SnO2 [I4/m]; GGA-PBEsol; volume per atom 15.2 Å^3/atom; vs measured: SnO2 (P42/mnm): volume = 11.97 Å³/atom (diffraction)
copper [Fm-3m]; MACE-MPA-0 (machine-learned potential); volume per atom 12.1 Å^3/atom; vs measured: volume = 11.79 Å³/atom (293 K, diffraction)